First-principles data

Co<sub>7</sub>Fe in Fmmm, No. 69, -1% isotropic strain within the (010) plane by PBE → unit-cell parameter a 4.944 Å, lattice constant b 7.145 Å, lattice parameter c 9.909 Å, ρ 8.889 g/cm³, average nearest-neighbor distance 2.453 Å, minimum first-shell distance around Fe 2.472 Å
MgZnTi2O6 in R3 by PBE → unit-cell parameter a 5.109 Å, lattice parameter c 14.06 Å, ρ 4.411 g/cm³, average nearest-neighbor distance 1.917 Å, minimum first-shell distance around Zn 2.044 Å, longest Zn–neighbour distance in the first coordination sphere 2.265 Å
In2Al2N3P in Pmm2, +2.25% biaxial strain in the (001) plane by r²SCAN → unit-cell parameter a 3.502 Å, lattice constant b 3.614 Å, lattice parameter c 9.541 Å, ρ 4.904 g/cm³, average nearest-neighbor distance 2.063 Å, minimum first-shell distance around N 1.946 Å
Mo<sub>4</sub>W<sub>4</sub>Nb<sub>3</sub>Ta in Cm, No. 8 by PBE → unit-cell parameter a 9.112 Å, lattice constant b 6.425 Å, lattice parameter c 7.177 Å, ρ 13.16 g/cm³, average nearest-neighbor distance 2.740 Å, angle between the a and c axes of the conventional cell 108.5 deg
GeSSe in P3m1, -2% uniaxial strain along [11-20] by PBE+D3(BJ) → unit-cell parameter a 3.506 Å, lattice parameter c 11.81 Å, ρ 4.924 g/cm³, average nearest-neighbor distance 2.479 Å, minimum first-shell distance around S 2.425 Å, longest S–neighbour distance in the first coordination sphere 2.466 Å [measured: unstrained GeSSe (α): density 4 g/cm³]
Ni<sub>9</sub>Fe<sub>2</sub>Mn in P4/mmm, No. 123 by PBEsol → unit-cell parameter a 3.496 Å, lattice parameter c 10.48 Å, ρ 9.007 g/cm³, average nearest-neighbor distance 2.457 Å, minimum first-shell distance around Fe 2.449 Å, longest Fe–neighbour distance in the first coordination sphere 2.472 Å
In<sub>6</sub>Ni<sub>6</sub>Ho in P6/mmm, No. 191 by PBE → unit-cell parameter a 5.322 Å, lattice parameter c 8.902 Å
ScIn3O6 in R3 by PBE → unit-cell parameter a 5.509 Å, lattice parameter c 14.67 Å, ρ 6.270 g/cm³, average nearest-neighbor distance 2.122 Å, minimum first-shell distance around Sc 2.085 Å, longest Sc–neighbour distance in the first coordination sphere 2.208 Å
Cr2V2O7 in Ima2 by PBE+U → unit-cell parameter a 6.749 Å, lattice constant b 9.860 Å, lattice parameter c 7.328 Å
YSc2GaN4 in P4/mmm, -0.75% biaxial strain in the (001) plane by PBE → unit-cell parameter a 3.267 Å, lattice parameter c 9.005 Å, ρ 5.261 g/cm³, average nearest-neighbor distance 2.149 Å, minimum first-shell distance around Sc 2.097 Å, longest Sc–neighbour distance in the first coordination sphere 2.405 Å
TiAlSnLaO<sub>6</sub> in F-43m, No. 216 by PBEsol → unit-cell parameter a 7.668 Å, ρ 6.313 g/cm³, average nearest-neighbor distance 2.061 Å
SnIn<sub>2</sub>CuO<sub>6</sub> in P-6m2, No. 187 by r²SCAN → unit-cell parameter a 3.537 Å, lattice parameter c 11.58 Å, ρ 6.719 g/cm³, average nearest-neighbor distance 2.014 Å, minimum first-shell distance around O 1.925 Å, longest O–neighbour distance in the first coordination sphere 2.042 Å
2H-InAs, -2.4% isotropic strain within the (11-20) plane by LDA → unit-cell parameter a 4.206 Å, lattice parameter c 6.833 Å, ρ 5.889 g/cm³, average nearest-neighbor distance 2.583 Å, minimum first-shell distance around In 2.583 Å, longest In–neighbour distance in the first coordination sphere 2.600 Å [measured: unstrained InAs (F-43m): density 5.67 g/cm³; unstrained InAs (wurtzite, P63mc): a = 4.274 Å]
Ga<sub>2</sub>NP in P3m1, No. 156 by PBE → unit-cell parameter a 3.553 Å, lattice parameter c 5.900 Å, ρ 4.747 g/cm³, average nearest-neighbor distance 2.089 Å
BaAl2HfO6 in R32 by PBE → unit-cell parameter a 5.401 Å, lattice parameter c 13.29 Å, ρ 6.912 g/cm³, average nearest-neighbor distance 2.016 Å
rhombohedral LaAlO3 in R-3c, -2% biaxial strain in the (0001) plane by PBEsol → unit-cell parameter a 5.246 Å, lattice parameter c 13.18 Å, ρ 6.787 g/cm³, average nearest-neighbor distance 1.997 Å, minimum first-shell distance around Al 1.876 Å, longest Al–neighbour distance in the first coordination sphere 1.876 Å [measured: unstrained LaAlO3 (pseudocubic, R-3c): a = 3.792 Å (298 K, pseudocubic cell); unstrained LaAlO3 (rhombohedral perovskite, R-3c): density 6.51 g/cm³]
3R-WSe2 in R3m, at 1 GPa by PBE+D3(BJ) → unit-cell parameter a 3.272 Å, lattice parameter c 18.88 Å, ρ 9.728 g/cm³, average nearest-neighbor distance 2.530 Å, minimum first-shell distance around Se 2.529 Å, longest Se–neighbour distance in the first coordination sphere 2.531 Å [measured: WSe2 (P63/mmc) at ambient pressure: density 9.32 g/cm³]
calcite-type ScBO<sub>3</sub> by PBE → unit-cell parameter a 4.792 Å, lattice parameter c 15.46 Å, ρ 3.363 g/cm³, average nearest-neighbor distance 1.538 Å [measured: a = 4.754, c = 15.277 Å (powder, X-ray diffraction at ambient conditions), density 3.45 g/cm³ (calcite type)]
CsCl-type RuSi by PBE → unit-cell parameter a 2.937 Å, ρ 8.470 g/cm³, average nearest-neighbor distance 2.543 Å [measured: a = 2.9 Å (α, CsCl type), density 8.5 g/cm³ (β, B2)]
Zr<sub>2</sub>CN in R-3m, No. 166, +3% isotropic strain within the (0001) plane by r²SCAN → unit-cell parameter a 3.387 Å, lattice parameter c 15.86 Å, ρ 6.592 g/cm³, average nearest-neighbor distance 2.357 Å, minimum first-shell distance around Zr 2.354 Å, longest Zr–neighbour distance in the first coordination sphere 2.366 Å
ordered Ge<sub>2.5</sub>Si<sub>0.5</sub>N<sub>4</sub> in R-3m, No. 166 by PBEsol → unit-cell parameter a 5.779 Å, lattice parameter c 14.13 Å, ρ 6.133 g/cm³, average nearest-neighbor distance 1.913 Å
Nb<sub>4</sub>HfN<sub>5</sub> in I4/mmm, No. 139, P = 3 GPa by PBE → unit-cell parameter a 3.114 Å, lattice parameter c 22.52 Å, ρ 9.436 g/cm³, average nearest-neighbor distance 2.197 Å
V<sub>4</sub>KO<sub>8</sub> in Cm, No. 8 by PBE+U → unit-cell parameter a 14.07 Å, lattice constant b 3.077 Å, lattice parameter c 9.935 Å, angle between the a and c axes of the conventional cell 134.3 deg
HfGe<sub>2</sub>TiO<sub>8</sub> in C2/m, No. 12, -2% isotropic strain within the (010) plane by r²SCAN → unit-cell parameter a 8.970 Å, lattice constant b 6.029 Å, lattice parameter c 4.495 Å, ρ 6.827 g/cm³, average nearest-neighbor distance 1.902 Å, minimum first-shell distance around Ti 1.930 Å
Mo<sub>2</sub>SbS<sub>2</sub> in P2<sub>1</sub>/m, No. 11, uniaxially strained by -3% along [001] by PBE → unit-cell parameter a 6.631 Å, lattice constant b 3.221 Å, lattice parameter c 9.238 Å, ρ 6.594 g/cm³, average nearest-neighbor distance 2.465 Å, minimum first-shell distance around Mo 2.362 Å [measured: Mo2SbS2 (P21/m): a = 6.509, b = 3.182, c = 9.355 Å (powder X-ray diffraction, on the paper's own axes)]
Pt<sub>4</sub>YLaSi<sub>4</sub> in Cmmm, No. 65, uniaxially strained by -1% along [100] by r²SCAN → unit-cell parameter a 5.993 Å, lattice constant b 9.962 Å, lattice parameter c 6.084 Å, ρ 10.24 g/cm³, average nearest-neighbor distance 2.583 Å, minimum first-shell distance around Pt 2.403 Å
Ti<sub>2</sub>CN in P3m1, No. 156, uniaxially strained by -2.4% along [0001] by PBE → unit-cell parameter a 3.053 Å, lattice parameter c 14.53 Å, ρ 5.174 g/cm³, average nearest-neighbor distance 2.125 Å, minimum first-shell distance around Ti 2.111 Å, longest Ti–neighbour distance in the first coordination sphere 2.165 Å
Gd6Cu16Ge7 in Fm-3m by PBE+U → unit-cell parameter a 12.39 Å
Nb<sub>2</sub>CN in C2/m, No. 12, -4.5% isotropic strain within the (001) plane by PBE → unit-cell parameter a 9.520 Å, lattice constant b 4.235 Å, lattice parameter c 6.552 Å, ρ 8.434 g/cm³, average nearest-neighbor distance 2.119 Å, minimum first-shell distance around N 2.118 Å
NiCo<sub>3</sub>Si<sub>4</sub> in R3, No. 146, +1.5% isotropic strain within the (0001) plane by PBEsol → unit-cell parameter a 6.309 Å, lattice parameter c 7.565 Å, ρ 6.645 g/cm³, average nearest-neighbor distance 2.320 Å, minimum first-shell distance around Si 2.320 Å, longest Si–neighbour distance in the first coordination sphere 2.774 Å
Ca<sub>2</sub>N in R-3m, No. 166 by PBE+D3(BJ) → unit-cell parameter a 3.562 Å, lattice parameter c 18.78 Å, ρ 2.274 g/cm³, average nearest-neighbor distance 2.408 Å [measured: a = 3.627, c = 18.972 Å (298 K, diffraction)]
NbTiSi<sub>2</sub> in Pmmm, No. 47, uniaxially strained by -3% along [010] by LDA → unit-cell parameter a 3.582 Å, lattice constant b 3.627 Å, lattice parameter c 4.462 Å, ρ 5.641 g/cm³, average nearest-neighbor distance 2.549 Å, minimum first-shell distance around Nb 2.549 Å